Relaxed structures from a DFT study of Mn on Al's site in LaAlO3 (R-3c)

They can include metastable forms and reference structures, such as a clean host or a free molecule. Learned potentials proposed many of the starting structures, and made any amorphous part.

A periodic cell (Al15La16MnO48, charge +1, atomic moments summing to 2.9 μB), relaxed in r2SCAN with forces of up to 0.19 eV/Å left:
80
Lattice="-5.3688 3.0997 8.7405 -5.3688 -3.0997 -8.7405 0 -6.1993 8.7405" pbc="T T T"
La -5.374 -3.09 -5.439
O -6.689 -2.362 -3.354
O -5.202 -4.605 -3.345
O -4.006 -2.197 -3.167
Al -5.378 -3.096 -2.194
O -6.754 -3.995 -1.229
La -5.379 -6.163 -1.112
La -8.031 -1.563 -1.109
La -2.726 -1.559 -1.108
O -4.065 -3.833 -1.037
O -5.539 -1.59 -1.043
Al -2.691 -4.645 -0.012
O -5.171 -7.709 1.01
O -6.68 -5.475 1.009
O -7.882 -3.052 1.029
O -2.505 -3.039 1.016
O -9.384 -0.826 1.005
O -4.003 -0.812 1.022
La -5.37 -3.098 1.079
O -4.002 -5.295 1.212
O -6.7 -0.644 1.203
O -1.311 -0.611 1.217
Al -5.377 -6.171 2.194
Al -8.039 -1.557 2.194
Al -2.713 -1.561 2.187
O -6.743 -7.103 3.132
O -4.06 -2.462 3.144
O -9.423 -2.447 3.148
O -4.065 -6.925 3.334
O -5.563 -4.683 3.331
La -8.065 -4.647 3.275
La -2.694 -4.648 3.27
O -6.738 -2.273 3.339
O -1.372 -2.27 3.324
O -8.24 -0.04 3.32
La -5.379 0.001 3.27
O -2.863 -0.045 3.326
Al -2.691 -7.747 4.361
Al -5.374 -3.095 4.362
Al -0.007 -3.097 4.36
La -5.381 -6.196 5.449
O -2.513 -6.153 5.402
O -7.892 -6.149 5.393
O -9.377 -3.917 5.399
O -4.01 -3.923 5.38
O -5.186 -1.506 5.39
La -2.692 -1.548 5.446
O -6.682 0.737 5.389
La -8.047 -1.54 5.454
O -6.688 -3.733 5.577
O -1.325 -3.744 5.577
O -4.007 0.911 5.586
Al -8.04 -4.633 6.531
Al -2.711 -4.636 6.529
Al -5.371 -0.019 6.528
O -9.439 -5.58 7.506
O -4.055 -5.552 7.516
O -6.743 -0.898 7.512
La -5.375 -3.091 7.635
O -6.75 -5.381 7.698
O -1.369 -5.369 7.718
O -8.241 -3.155 7.708
O -2.866 -3.142 7.692
O -4.069 -0.718 7.713
O -5.575 1.515 7.714
Al -5.377 -6.197 8.731
Mn -0.007 -6.195 8.732
Al -2.691 -1.548 8.73
La -8.018 -4.637 9.832
O -5.213 -4.601 9.761
La -2.719 -4.632 9.829
O -6.688 -2.358 9.758
La -5.369 -0.034 9.835
O -3.999 -2.201 9.949
Al -5.377 -3.096 10.915
O -6.746 -3.994 11.891
O -4.065 -3.835 12.071
O -5.548 -1.59 12.069
Al -2.691 -4.646 13.099
La -5.377 -3.102 14.163

A periodic cell (Al39La40MnO120, charge +1, atomic moments summing to 2.9 μB), relaxed in r2SCAN:
200
Lattice="-2.6844 -4.6495 13.1107 8.0532 7.7492 8.7405 -13.4219 1.5498 4.3702" pbc="T T T"
Mn 0 0 0
O -1.296 2.173 3.217
La -5.379 0.001 3.28
O -2.866 -0.017 3.29
La 0 -0.001 3.309
O 1.382 2.441 3.301
Al -2.683 1.547 4.37
Al -8.053 1.551 4.369
O -6.751 0.662 5.427
O -1.382 0.654 5.428
O -2.5 3.113 5.438
O 2.861 3.113 5.44
La -2.683 -1.551 5.469
O -9.442 0.913 5.51
O -4.064 0.914 5.514
O 1.3 0.915 5.508
La -5.367 3.098 5.466
La 0.003 3.103 5.472
Al -10.717 -0.009 6.57
Al -5.37 -0.001 6.555
Al 0.001 0 6.559
Al -2.684 4.649 6.555
Al 2.68 4.647 6.554
O -6.674 -0.915 7.594
O -1.303 -0.917 7.599
La -2.688 1.548 7.647
O -9.351 3.731 7.599
O -3.979 3.725 7.596
O 1.386 3.732 7.601
La 5.331 6.187 7.639
O -9.353 -0.659 7.686
O -3.989 -0.662 7.685
O -10.922 1.538 7.653
La -8.048 1.547 7.654
O -5.547 1.535 7.665
O -0.181 1.538 7.663
O -6.666 3.99 7.676
O -1.296 3.995 7.677
O 4.073 3.991 7.674
O 2.513 6.187 7.666
Al -2.685 -1.552 8.742
Al -8.053 -1.55 8.74
Al -10.737 3.099 8.74
Al -5.365 3.098 8.738
Al 0 3.099 8.74
O -1.381 -2.447 9.805
O -13.24 0.014 9.813
La -10.731 -0.001 9.839
O -7.87 0.013 9.816
La -5.365 0.003 9.831
O -2.504 0.009 9.818
La 0.007 0.009 9.829
O -9.437 2.207 9.8
O -4.069 2.205 9.802
O 1.3 2.208 9.802
La -8.054 4.644 9.83
La -2.675 4.645 9.824
La 2.68 4.645 9.833
O -5.182 4.659 9.81
O 0.176 4.661 9.816
O -1.383 6.86 9.801
O 3.998 6.858 9.798
O -4.064 -2.192 9.894
O -6.751 2.467 9.881
O -1.385 2.465 9.88
O 1.307 7.11 9.884
O 6.68 7.145 9.891
Al -8.051 1.55 10.925
Al 2.684 1.55 10.926
Al -2.685 1.553 10.924
Al -5.365 6.178 10.909
Al 0.003 6.197 10.924
Al 5.35 6.185 10.942
O -10.917 -1.561 12.037
O -5.544 -1.569 12.036
O -0.188 -1.574 12.041
La -8.061 -1.548 12.018
La -2.684 -1.518 12.008
O -9.353 0.634 11.966
O -3.983 0.636 11.974
O 1.382 0.625 11.967
O -1.302 0.888 12.048
La -10.738 3.099 12.02
O -8.23 3.087 12.038
La -5.372 3.089 12.016
O -2.864 3.091 12.033
La -0.004 3.1 12.019
O 2.498 3.082 12.04
O -6.662 5.284 11.968
O -1.307 5.291 11.968
O 4.061 5.275 11.968
La -2.659 7.729 12.005
O -0.175 7.738 12.033
O -3.973 -3.745 12.068
O -12.038 0.893 12.05
O -6.668 0.888 12.051
O 1.379 5.539 12.052
O -3.99 5.553 12.051
O -5.581 7.746 12.05
Al -10.734 0.004 13.111
Al -5.367 -0.002 13.113
Al -0.001 -0.001 13.112
Al 2.681 4.646 13.111
Al -8.051 4.65 13.11
Al -2.686 4.652 13.109
La -10.727 -3.101 14.199
O -7.878 -3.089 14.188
La -5.394 -3.079 14.216
O -2.472 -3.096 14.171
O -9.432 -0.889 14.169
O -4.063 -0.904 14.17
La -8.048 1.549 14.203
O -10.551 1.567 14.182
O -5.188 1.558 14.189
La -2.679 1.559 14.206
O 0.177 1.563 14.184
La 2.684 1.551 14.202
O -6.751 3.761 14.173
O -1.385 3.762 14.17
O 3.984 3.756 14.171
O -4.07 4.013 14.248
O -7.864 6.224 14.181
La -5.368 6.167 14.213
O -2.508 6.218 14.186
La 0.008 6.198 14.203
O 2.865 6.21 14.184
O -4.08 8.395 14.153
O -12.114 -0.626 14.254
O -6.746 -0.642 14.254
O -1.391 -0.635 14.253
O -9.434 4.024 14.255
O 1.3 4.016 14.256
Al -13.403 -1.536 15.28
Al -8.056 -1.547 15.298
Al -2.688 -1.528 15.312
Al -5.368 3.096 15.298
Al -0.002 3.099 15.296
O -14.733 -2.496 16.33
O -9.36 -2.46 16.337
O -6.668 2.184 16.342
O -1.301 2.182 16.341
O -3.99 6.842 16.328
O -12.051 -2.209 16.423
O -6.67 -2.211 16.421
La -10.732 0.005 16.39
O -8.229 -0.012 16.406
La -5.38 0.005 16.397
O -2.871 -0.01 16.412
La 0.001 0.003 16.391
O -9.353 2.442 16.419
O -3.984 2.445 16.42
O 1.384 2.442 16.422
La -8.059 4.639 16.393
O -5.549 4.641 16.403
La -2.687 4.647 16.391
O -0.183 4.636 16.406
O 5.188 4.635 16.408
La 2.678 4.651 16.381
O -6.671 7.097 16.416
Al -8.053 1.55 17.482
Al 2.684 1.55 17.482
Al -2.687 1.551 17.484
Al -5.368 6.201 17.479
O -12.125 0.658 18.547
O -6.756 0.655 18.545
O -1.387 0.659 18.545
O -4.064 5.311 18.537
O 1.301 5.309 18.535
La -13.384 -1.536 18.584
O -10.565 -1.537 18.556
O -9.439 0.918 18.621
O -4.073 0.924 18.626
O 1.298 0.918 18.623
O -7.872 3.111 18.559
La -5.365 3.102 18.573
O -2.506 3.114 18.556
La -0.006 3.103 18.569
O 2.869 3.112 18.568
O -6.75 5.566 18.623
O -1.379 5.565 18.628
Al -10.733 0.002 19.668
Al -8.053 4.649 19.662
Al -2.683 4.651 19.666
Al 2.664 4.658 19.651
O -9.353 3.733 20.714
O -3.988 3.736 20.707
O 1.389 3.737 20.711
O -10.914 1.536 20.781
La -8.056 1.545 20.75
O -5.553 1.537 20.783
La -2.686 1.551 20.756
O -6.671 3.994 20.794
O -1.302 3.989 20.795
La -5.37 6.2 20.752
Al -5.369 3.102 21.851
Al 0 3.098 21.852
O -9.436 2.208 22.921
La -8.053 4.65 22.911
O -5.186 4.666 22.931
O -6.757 2.476 23.005

A periodic cell (Al15La16MnO48, charge +4), relaxed in HSE06:
80
Lattice="-5.3688 3.0997 8.7405 -5.3688 -3.0997 -8.7405 0 -6.1993 8.7405" pbc="T T T"
Mn -5.368 -3.1 -8.74
La -5.361 -3.087 -5.438
Al -2.686 -1.55 -4.369
O -5.232 -4.65 -3.279
O -6.777 -2.438 -3.275
O -4.088 -2.204 -3.268
Al -5.366 -3.096 -2.187
La -5.37 -6.145 -1.099
O -6.65 -3.987 -1.097
O -3.963 -3.775 -1.096
La -8.014 -1.574 -1.104
O -5.493 -1.555 -1.084
La -2.73 -1.565 -1.113
Al -2.685 -4.649 0
Al -5.369 0 0.001
O -9.534 -0.886 1.049
O -5.194 -7.797 1.067
O -6.768 -5.558 1.082
O -4.101 -5.302 1.101
O -7.923 -3.087 1.092
La -5.381 -3.098 1.114
O -2.533 -3.072 1.071
O -4.087 -0.887 1.105
O -6.802 -0.65 1.087
O -1.374 -0.579 1.084
Al -5.376 -6.175 2.208
Al -8.021 -1.559 2.208
Al -2.706 -1.563 2.207
O -6.643 -7.111 3.257
O -3.97 -6.849 3.282
La -2.696 -4.651 3.3
La -8.049 -4.642 3.285
O -5.531 -4.65 3.287
O -3.952 -2.47 3.273
O -9.325 -2.447 3.262
O -6.631 -2.196 3.281
O -1.265 -2.199 3.255
O -8.215 -0.003 3.261
La -5.368 -0.001 3.287
O -2.826 -0.014 3.287
Al -5.369 -3.1 4.371
Al -0.001 -3.1 4.37
Al -2.686 1.55 4.372
La -8.043 -1.551 5.438
O -7.913 -6.185 5.458
La -5.372 -6.2 5.459
O -2.525 -6.196 5.479
O -9.476 -4.002 5.488
O -4.107 -4.004 5.46
O -1.416 -3.753 5.477
O -6.786 -3.731 5.468
O -5.207 -1.551 5.454
La -2.691 -1.558 5.461
O -6.771 0.651 5.463
O -4.098 0.913 5.489
Al -8.032 -4.636 6.534
Al -2.717 -4.641 6.534
Al -5.363 -0.027 6.532
O -6.652 -5.311 7.64
La -5.355 -3.104 7.626
O -6.639 -0.897 7.64
O -9.366 -5.619 7.662
O -3.936 -5.548 7.657
O -1.202 -5.314 7.686
O -8.207 -3.126 7.668
O -2.816 -3.113 7.652
O -3.974 -0.642 7.664
O -5.551 1.598 7.682
Al -2.685 -1.551 8.742
O -5.246 -4.644 9.826
La -2.721 -4.628 9.842
O -6.775 -2.426 9.835
O -4.09 -2.211 9.839
La -5.367 -0.054 9.845
La -8.013 -4.634 9.859
Al -5.373 -3.105 10.929
O -6.652 -3.996 12.01
O -3.961 -3.763 12.015
O -5.508 -1.551 12.021
La -5.376 -3.113 14.176

A periodic cell (Al15La16MnO48, charge +4, net moment 6 μB), relaxed in HSE06 with forces of up to 0.12 eV/Å left:
80
Lattice="-5.3688 3.0997 8.7405 -5.3688 -3.0997 -8.7405 0 -6.1993 8.7405" pbc="T T T"
La -5.334 -3.086 -5.46
Al -5.367 -6.199 -4.365
O -5.258 -4.64 -3.291
O -6.784 -2.431 -3.274
O -4.09 -2.212 -3.274
Al -5.354 -3.112 -2.182
La -5.396 -6.179 -1.119
O -6.642 -3.991 -1.091
O -3.948 -3.777 -1.099
La -8.049 -1.563 -1.083
O -5.476 -1.566 -1.072
La -2.702 -1.532 -1.14
Al -8.054 -4.648 0.003
Al -2.684 -4.647 0.001
Mn -0.003 0.001 0.002
O -5.208 -7.764 1.072
O -6.774 -5.544 1.096
O -4.102 -5.325 1.086
O -7.926 -3.095 1.096
La -5.423 -3.092 1.075
O -2.571 -3.088 1.084
O -9.492 -0.9 1.09
O -4.082 -0.855 1.135
O -6.78 -0.667 1.093
O -1.413 -0.614 1.082
Al -5.39 -6.222 2.198
Al -8.031 -1.56 2.202
Al -2.667 -1.545 2.191
O -6.644 -7.1 3.273
O -3.969 -6.858 3.275
La -8.091 -4.652 3.256
La -2.651 -4.69 3.318
O -5.496 -4.638 3.267
O -9.318 -2.444 3.283
O -3.947 -2.433 3.29
O -6.625 -2.206 3.285
O -1.269 -2.204 3.254
O -8.18 -0.004 3.274
La -5.422 0.031 3.289
O -2.788 -0.017 3.298
Al -8.061 -7.725 4.378
Al -2.689 -7.745 4.372
Al -5.37 -3.101 4.371
O -7.929 -6.187 5.446
La -8.093 -1.523 5.425
La -5.357 -6.219 5.467
O -2.548 -6.194 5.467
O -9.476 -3.985 5.496
O -4.118 -3.996 5.462
O -6.794 -3.759 5.459
O -1.427 -3.752 5.457
O -5.251 -1.561 5.481
La -2.669 -1.574 5.521
O -6.774 0.658 5.466
O -4.098 0.895 5.461
Al -8.061 -4.682 6.543
Al -2.709 -4.647 6.539
Al -5.346 0.027 6.545
O -6.651 -5.322 7.632
O -2.813 -3.107 7.648
O -6.633 -0.878 7.647
O -3.959 -0.649 7.645
O -9.331 -5.581 7.663
O -3.953 -5.543 7.654
O -1.244 -5.299 7.65
O -8.168 -3.106 7.652
La -5.337 -3.133 7.681
O -5.527 1.566 7.667
Al -5.378 -6.187 8.741
O -5.258 -4.641 9.82
La -2.695 -4.612 9.815
O -6.787 -2.421 9.837
O -4.094 -2.211 9.831
La -8.02 -4.664 9.859
La -5.329 -0.029 9.852
Al -5.378 -3.102 10.92
O -6.657 -3.983 12.014
O -3.963 -3.798 11.993
O -5.484 -1.557 12.029
La -5.372 -3.101 14.188

A periodic cell (Al15La16MnO48, charge +1, net moment 3 μB), relaxed in HSE06:
80
Lattice="-5.3688 3.0997 8.7405 -5.3688 -3.0997 -8.7405 0 -6.1993 8.7405" pbc="T T T"
La -5.37 -3.099 -5.438
Al -2.685 -1.55 -4.369
O -5.194 -4.641 -3.287
O -6.791 -2.464 -3.279
O -4.105 -2.168 -3.263
Al -5.37 -3.1 -2.186
La -5.365 -6.164 -1.101
O -6.64 -4.023 -1.107
O -3.952 -3.743 -1.092
La -8.027 -1.572 -1.099
O -5.536 -1.559 -1.081
La -2.718 -1.562 -1.1
Al -2.686 -4.65 0.001
Al -5.37 0 0.001
Mn -0.001 0 0.001
O -5.157 -7.764 1.071
O -6.784 -5.579 1.082
O -4.108 -5.264 1.113
O -7.872 -3.09 1.089
La -5.369 -3.101 1.103
O -2.498 -3.077 1.071
O -9.513 -0.937 1.078
O -4.108 -0.919 1.098
O -6.805 -0.618 1.097
O -1.419 -0.571 1.097
Al -5.372 -6.18 2.2
Al -8.036 -1.557 2.199
Al -2.7 -1.563 2.198
O -6.63 -7.138 3.256
O -3.951 -6.827 3.281
O -5.565 -4.655 3.291
La -2.689 -4.651 3.283
La -8.054 -4.646 3.283
O -9.31 -2.483 3.266
O -3.943 -2.499 3.265
O -6.62 -2.17 3.281
O -1.257 -2.176 3.269
O -8.242 -0.009 3.279
La -5.366 -0.001 3.282
O -2.865 -0.015 3.29
Al -5.369 -3.1 4.371
Al -0.001 -3.1 4.371
Al -2.685 1.55 4.371
O -7.874 -6.185 5.453
La -5.374 -6.198 5.46
O -2.497 -6.191 5.463
O -9.483 -4.024 5.473
O -4.119 -4.03 5.461
O -6.797 -3.701 5.477
O -1.429 -3.717 5.476
La -2.686 -1.555 5.46
La -8.051 -1.548 5.46
O -5.174 -1.544 5.451
O -6.788 0.627 5.461
O -4.11 0.938 5.487
Al -8.039 -4.637 6.544
Al -2.703 -4.643 6.543
Al -5.367 -0.02 6.543
O -9.32 -5.628 7.645
O -3.934 -5.583 7.645
O -6.631 -5.281 7.644
La -5.369 -3.099 7.638
O -6.631 -0.937 7.629
O -1.226 -5.263 7.665
O -8.241 -3.123 7.671
O -2.867 -3.109 7.654
O -3.955 -0.621 7.661
O -5.582 1.565 7.672
Al -2.685 -1.55 8.741
La -8.02 -4.638 9.843
O -5.203 -4.64 9.823
La -2.713 -4.627 9.842
O -6.787 -2.457 9.833
O -4.1 -2.176 9.849
La -5.374 -0.035 9.843
Al -5.37 -3.1 10.928
O -6.635 -4.031 12.006
O -3.949 -3.736 12.022
O -5.546 -1.559 12.03
La -5.369 -3.102 14.181

A periodic cell (Al15La16MnO48, net moment 4 μB), relaxed in HSE06 with forces of up to 0.11 eV/Å left:
80
Lattice="-5.3688 3.0997 8.7405 -5.3688 -3.0997 -8.7405 0 -6.1993 8.7405" pbc="T T T"
La -5.385 -3.111 -5.462
Al -2.685 -1.55 -4.369
O -5.189 -4.633 -3.296
O -6.791 -2.462 -3.271
O -4.1 -2.164 -3.254
Al -5.368 -3.1 -2.186
La -5.356 -6.182 -1.086
O -6.63 -4.044 -1.111
O -3.951 -3.742 -1.093
La -8.04 -1.554 -1.105
O -5.548 -1.568 -1.074
La -2.698 -1.565 -1.076
Al -2.685 -4.65 0.001
Al -5.37 0 0.001
Mn -0.001 -0.001 0.001
O -5.12 -7.668 1.086
O -6.796 -5.559 1.096
O -4.103 -5.218 1.138
O -7.875 -3.076 1.068
La -5.38 -3.1 1.103
O -2.49 -3.077 1.057
O -9.521 -0.939 1.091
O -4.174 -0.937 1.133
O -6.836 -0.586 1.079
O -1.54 -0.578 1.196
Al -5.368 -6.183 2.199
Al -2.722 -1.561 2.212
Al -8.054 -1.546 2.183
O -6.636 -7.186 3.228
O -9.319 -2.488 3.25
O -3.945 -6.802 3.311
O -5.589 -4.674 3.316
La -2.675 -4.655 3.284
La -8.061 -4.645 3.276
O -3.946 -2.54 3.258
O -6.626 -2.163 3.266
O -1.27 -2.195 3.29
O -8.263 -0.003 3.273
La -5.38 0.006 3.281
O -2.925 -0.043 3.363
Al -5.37 -3.1 4.371
Al -0.001 -3.099 4.371
Al -2.685 1.55 4.371
O -7.813 -6.157 5.379
O -5.15 -1.527 5.427
O -6.794 0.602 5.431
La -5.358 -6.207 5.462
O -2.474 -6.197 5.47
O -9.469 -4.005 5.452
O -4.113 -4.035 5.477
O -6.793 -3.659 5.485
O -1.42 -3.713 5.492
La -2.675 -1.554 5.467
La -8.064 -1.546 5.458
O -4.103 0.985 5.514
Al -8.018 -4.639 6.531
Al -5.371 -0.017 6.543
Al -2.686 -4.653 6.559
O -9.2 -5.621 7.546
O -6.566 -5.262 7.61
La -5.361 -3.098 7.643
O -6.638 -0.982 7.604
O -3.943 -0.641 7.646
O -3.904 -5.613 7.664
O -1.219 -5.262 7.65
O -8.251 -3.123 7.685
O -2.866 -3.124 7.674
O -5.62 1.468 7.656
Al -2.685 -1.55 8.741
La -8.043 -4.634 9.819
O -5.192 -4.633 9.816
La -2.7 -4.645 9.846
O -6.789 -2.458 9.837
La -5.385 -0.017 9.827
O -4.109 -2.155 9.854
Al -5.371 -3.1 10.928
O -6.638 -4.036 11.997
O -3.948 -3.738 12.013
O -5.549 -1.566 12.039
La -5.351 -3.09 14.204

A periodic cell (Al15La16MnO48, charge -1, net moment 5 μB), relaxed in HSE06:
80
Lattice="-5.3688 3.0997 8.7405 -5.3688 -3.0997 -8.7405 0 -6.1993 8.7405" pbc="T T T"
La -5.375 -3.103 -5.503
Al -2.685 -1.55 -4.369
O -5.191 -4.621 -3.309
O -6.779 -2.448 -3.278
O -4.09 -2.157 -3.234
Al -5.369 -3.099 -2.187
La -5.375 -6.202 -1.08
O -6.638 -4.05 -1.129
O -3.954 -3.74 -1.091
La -8.052 -1.553 -1.074
O -5.563 -1.574 -1.064
La -2.689 -1.553 -1.081
Al -2.685 -4.65 0.001
Al -5.37 0 0.001
Mn -0.001 0 0.001
O -2.463 -3.059 1.03
O -5.064 -7.604 1.129
O -6.789 -5.588 1.062
O -7.806 -3.123 1.102
La -5.364 -3.098 1.092
O -4.162 -0.934 1.125
O -6.802 -0.586 1.104
O -4.085 -5.17 1.172
O -9.423 -1.06 1.162
O -1.561 -0.554 1.22
Al -5.361 -6.167 2.207
Al -8.03 -1.573 2.209
Al -2.715 -1.558 2.209
O -6.648 -7.191 3.213
O -3.934 -2.555 3.244
O -3.953 -6.78 3.349
La -8.075 -4.67 3.274
O -5.622 -4.667 3.312
La -2.659 -4.659 3.282
O -9.274 -2.535 3.309
O -1.235 -2.184 3.256
O -6.602 -2.143 3.288
O -8.275 -0.001 3.287
La -5.378 0.024 3.278
O -2.936 -0.056 3.384
Al -5.37 -3.1 4.371
Al -0.001 -3.1 4.371
Al -2.685 1.55 4.371
O -7.803 -6.143 5.358
O -1.465 -3.666 5.433
O -5.118 -1.533 5.43
O -6.786 0.579 5.393
La -5.361 -6.223 5.465
O -2.464 -6.198 5.456
O -4.137 -4.057 5.454
O -9.504 -4.016 5.487
O -6.806 -3.644 5.498
La -8.082 -1.54 5.46
La -2.664 -1.531 5.468
O -4.091 0.99 5.529
Al -8.025 -4.642 6.533
Al -2.709 -4.627 6.534
Al -5.378 -0.033 6.536
O -9.179 -5.645 7.522
O -3.937 -5.615 7.638
O -6.577 -5.266 7.618
O -1.316 -5.14 7.581
O -2.933 -3.077 7.64
O -6.654 -1.03 7.57
O -5.675 1.404 7.614
O -8.276 -3.141 7.712
La -5.374 -3.104 7.651
O -3.95 -0.612 7.68
Al -2.685 -1.55 8.741
La -8.05 -4.648 9.823
O -5.176 -4.626 9.807
La -2.688 -4.645 9.816
O -6.786 -2.46 9.833
La -5.364 0.003 9.822
O -4.102 -2.149 9.872
Al -5.37 -3.1 10.929
O -6.649 -4.042 11.977
O -3.96 -3.752 12.02
O -5.549 -1.579 12.052
La -5.363 -3.098 14.245

A periodic cell (Al15La16MnO48, charge -2), relaxed in HSE06:
80
Lattice="-5.3688 3.0997 8.7405 -5.3688 -3.0997 -8.7405 0 -6.1993 8.7405" pbc="T T T"
La -5.374 -3.097 -5.613
O -5.181 -4.639 -3.298
O -6.794 -2.469 -3.285
O -4.102 -2.153 -3.261
Al -5.366 -3.098 -2.195
La -5.383 -6.282 -1.065
O -6.61 -4.069 -1.115
O -3.926 -3.696 -1.095
O -5.592 -1.562 -1.085
La -8.118 -1.507 -1.064
La -2.603 -1.509 -1.061
O -5.152 -7.629 1.14
O -6.815 -5.58 1.077
O -4.112 -5.2 1.125
O -7.818 -3.113 1.092
La -5.369 -3.099 1.057
O -2.469 -3.098 1.061
O -9.404 -1.015 1.147
O -4.157 -0.956 1.104
O -6.792 -0.583 1.095
O -1.543 -0.621 1.163
Al -5.374 -6.162 2.201
Al -8.021 -1.564 2.2
Al -2.711 -1.571 2.197
O -6.638 -7.152 3.255
O -3.943 -6.781 3.311
La -8.089 -4.677 3.26
O -5.611 -4.653 3.287
La -2.643 -4.669 3.26
O -9.271 -2.52 3.295
O -3.921 -2.544 3.254
O -1.237 -2.174 3.263
O -6.592 -2.133 3.272
O -8.256 0 3.283
La -5.371 0.044 3.258
O -2.908 -0.034 3.322
Al -5.368 -3.1 4.361
O -7.828 -6.165 5.398
O -2.481 -6.2 5.438
O -4.144 -4.067 5.449
O -1.466 -3.68 5.426
O -5.126 -1.547 5.435
O -6.793 0.581 5.409
La -5.365 -6.244 5.463
O -9.5 -4.025 5.458
O -6.816 -3.656 5.467
La -8.094 -1.53 5.46
La -2.648 -1.522 5.46
O -4.099 0.953 5.467
Al -8.026 -4.629 6.524
Al -2.716 -4.636 6.521
Al -5.363 -0.037 6.52
O -9.193 -5.58 7.557
O -3.944 -5.617 7.626
O -6.579 -5.244 7.616
O -1.332 -5.184 7.574
O -2.918 -3.086 7.628
O -6.626 -1 7.595
O -3.922 -0.619 7.644
O -5.587 1.429 7.581
O -8.269 -3.102 7.66
La -5.368 -3.1 7.665
Al -5.368 -6.199 8.731
Al -8.053 -1.55 8.731
Al -2.684 -1.55 8.731
La -8.136 -4.692 9.781
La -2.617 -4.693 9.785
O -5.144 -4.639 9.807
O -6.812 -2.505 9.817
O -4.126 -2.13 9.836
La -5.354 0.084 9.786
Al -5.371 -3.102 10.915
O -6.635 -4.047 11.981
O -3.943 -3.73 12.005
O -5.556 -1.561 12.019
Al -8.052 -4.65 13.101
Al -2.684 -4.65 13.101
Al -5.369 0 13.101
La -5.363 -3.103 14.334
Mn -5.368 -3.1 17.471

A periodic cell (Al15La16MnO48, charge -2, net moment 4 μB), relaxed in HSE06:
80
Lattice="-5.3688 3.0997 8.7405 -5.3688 -3.0997 -8.7405 0 -6.1993 8.7405" pbc="T T T"
La -5.366 -3.094 -5.485
O -4.192 -2.219 -3.41
O -5.35 -4.632 -3.309
O -6.87 -2.409 -3.147
Al -5.368 -3.1 -2.194
O -3.866 -3.773 -1.233
La -5.369 -6.22 -1.092
La -8.07 -1.555 -1.104
O -5.386 -1.566 -1.086
La -2.663 -1.546 -1.092
O -6.543 -4.001 -0.993
O -6.89 -0.646 0.948
O -4.18 -5.264 0.988
O -8.036 -3.083 1.044
O -1.667 -0.667 1
O -5.361 -7.597 1.109
La -5.379 -3.101 1.064
O -2.659 -3.096 1.063
O -6.884 -5.464 1.242
O -4.258 -0.892 1.25
O -9.518 -0.935 1.36
Al -5.367 -6.16 2.199
Al -8.034 -1.57 2.203
Al -2.717 -1.56 2.19
O -3.859 -6.887 3.141
O -6.53 -2.248 3.112
O -1.155 -2.222 3.117
La -8.062 -4.659 3.277
O -5.378 -4.668 3.318
La -2.672 -4.657 3.253
O -8.033 -0.021 3.314
La -5.379 0.013 3.263
O -2.717 -0.023 3.314
O -6.557 -7.084 3.397
O -9.192 -2.481 3.439
O -3.854 -2.46 3.391
Al -5.368 -3.1 4.36
O -6.883 -3.74 5.329
O -1.545 -3.719 5.281
O -4.179 0.884 5.324
O -8.02 -6.176 5.407
O -2.704 -6.179 5.407
O -5.358 -1.531 5.403
La -2.674 -1.54 5.444
La -5.358 -6.213 5.458
La -8.065 -1.543 5.467
O -9.582 -3.978 5.603
O -4.207 -3.952 5.609
O -6.878 0.687 5.58
Al -8.019 -4.64 6.531
Al -2.703 -4.63 6.518
Al -5.37 -0.04 6.521
O -1.219 -5.264 7.361
O -6.479 -5.308 7.471
O -3.853 -0.736 7.479
O -5.376 1.398 7.612
O -9.069 -5.533 7.721
O -8.078 -3.104 7.657
La -5.358 -3.099 7.656
O -2.701 -3.117 7.676
O -6.557 -0.936 7.732
O -3.847 -5.554 7.772
Al -5.368 -6.2 8.731
Al -8.053 -1.55 8.731
Al -2.684 -1.55 8.731
O -4.194 -2.199 9.714
La -8.073 -4.654 9.813
O -5.351 -4.633 9.806
La -2.666 -4.646 9.825
La -5.368 0.021 9.813
O -6.87 -2.426 9.954
Al -5.369 -3.099 10.915
O -3.866 -3.79 11.868
O -5.387 -1.568 12.03
O -6.544 -3.981 12.131
Al -8.053 -4.65 13.101
Al -2.684 -4.65 13.101
Al -5.368 0 13.101
La -5.371 -3.105 14.205
Mn -5.368 -3.1 17.471
